lanthanum platinum antimonide (LaPtSb) [#186] by r²SCAN → cell volume per atom 25 Å^3/atom
Np-Ru-Sn compound Np2Ru2Sn [#127] by GGA-PBE → cell volume per atom 20 Å^3/atom
ordered Sr0.75Ca0.25O [#166] by r²SCAN+rVV10 → cell volume per atom 16 Å^3/atom
Sr2FeNbO6 (strontium iron niobate) [#127] by r²SCAN+U → cell volume per atom 13 Å^3/atom
Sc2O3 [R-3c] by r²SCAN → cell volume per atom 12 Å^3/atom [expt.: Sc2O3 (Ia-3): volume 11.96 Å³/atom (diffraction)]
lithium ruthenium oxide (Li3Ru4O9) [#12] by r²SCAN → cell volume per atom 10 Å^3/atom
CsH (caesium hydride) [#194] by r²SCAN+rVV10 → cell volume per atom 30 Å^3/atom [expt.: CsH (Fm-3m): volume 32.40 Å³/atom (diffraction)]
ordered Rb0.5Na0.5NiF3 [#38] by r²SCAN+rVV10 → cell volume per atom 13 Å^3/atom